Computed values

NaAlI4 (sodium tetraiodoaluminate) (space group I-4, #82), (100) facet, 7.1 Å thick film by HISS+SOC => computed E_gap 5.4 eV
CdCs2AsH (100) (space group P21/m, #11), 21.7 Å thick film by HSE => computed E_gap 1.6 eV
PbFCl-type NdSF (100), 3.9 Å thick film by HSE => computed E_gap 3.8 eV [observed: bulk NdSF (tetragonal, PbFCl type, P4/nmm): optical gap 2.6 eV (diffuse reflectance)]
AlCu2Rh2Ti3 (space group Pmm2, #25) by r²SCAN => computed E_gap 0.0 eV
AlNiCa (010) (space group Pbcm, #57), 7.5 Å thick film by GGA-PBEsol => computed E_gap 0.0 eV
ordered Cd0.75Zn0.25S (11-20) (space group R3m, #160), 4.0 Å thick film by HSE => computed E_gap 3.2 eV
cementite-type Cr3C (001), 4.5 Å thick film by HSE => computed E_gap 0.0 eV
In2TeS4 (space group I4/m, #87) by HSE => computed E_gap 2.4 eV
RbMnO4 (rubidium permanganate) (space group Pnma, #62) by HSE => computed E_gap 3.6 eV
ordered AlP0.2As0.2Sb0.6 (11-20) (space group R3m, #160), 4.2 Å thick film by HSE12 => computed E_gap 2.6 eV
ZrCl2 (zirconium dichloride) (space group Fmm2, #42) by HSE06+D3(BJ) => computed E_gap 1.3 eV
SnAu2 (101) (space group I4/mmm, #139), 13.6 Å thick film by WC => computed E_gap 0.0 eV
Cu8P (100) (space group I4/mmm, #139), 15.1 Å thick film by HSE => computed E_gap 0.0 eV
Sr2SbBr, (001) film, about 10 Å thick ({100} on the underlying cubic axes) by WC => computed E_gap 1.0 eV
Rh9TaNp2 (space group P-3m1, #164) by SOGGA (remark: doubtful: the cell isn't fully relaxed) => computed E_gap 0.0 eV
BiSn5Se6 (space group C2/m, #12) by HLE17 => computed E_gap 0.0 eV
V3Ru3Ga2 (space group R3m), (11-20) surface, 6.3 Å film by HSE => computed E_gap 0.0 eV
Cd4HgS4Se (space group Imm2), (010) surface, 8.3 Å film by HISS => computed E_gap 2.3 eV
MoBiN3 (space group C2/c, #15) by WC => computed E_gap 0.6 eV
AgCuTi2Zr2 (space group P4mm, #99) by HSE => computed E_gap 0.0 eV
BiSn2SbSe5 (010) (space group Cm, #8), 8.8 Å thick film by HSE => computed E_gap 0.7 eV
ordered Rb0.5Na0.5PbAs (11-20) (space group P3m1, #156), 10.7 Å thick film by r²SCAN => computed E_gap 0.5 eV
TiHf2Si2 (space group C2/m, #12) by M11-L => computed E_gap 0.0 eV
Mo3Ta4 (space group C2/m, #12) by WC => computed E_gap 0.0 eV
NiCo3 (11-20) (space group R-3m, #166), 6.1 Å thick film by HSE => computed E_gap 0.0 eV
Pt8Nb (001) (space group I4/mmm, #139), 5.9 Å thick film by HSE => computed E_gap 0.0 eV
ordered Cd0.6Zn0.4Se0.2Te0.8 (100) (space group I-4m2, #119), 8.8 Å thick film by r²SCAN => computed E_gap 1.7 eV
ordered Hf0.5Ti0.5Zr2Ga2 (space group P4/m, #83) by HSE => computed E_gap 0.0 eV
ordered ZnSe0.5Te0.375S0.125 (space group R3m, #160) by HSE => computed E_gap 1.7 eV
InBiS3 (space group Cm, #8) by HSE06+D3(BJ) => computed E_gap 1.7 eV [observed: InBiS3 (Pnma): band gap 1.3 eV (film, 500 nm, optical absorption)]
ordered K0.5Li0.5CuCl2 (001) (space group I222, #23), 12.0 Å thick film by r²SCAN => computed E_gap 2.7 eV
InAu2Pd (100) (space group I-4m2, #119), 10.3 Å thick film by WC => computed E_gap 0.0 eV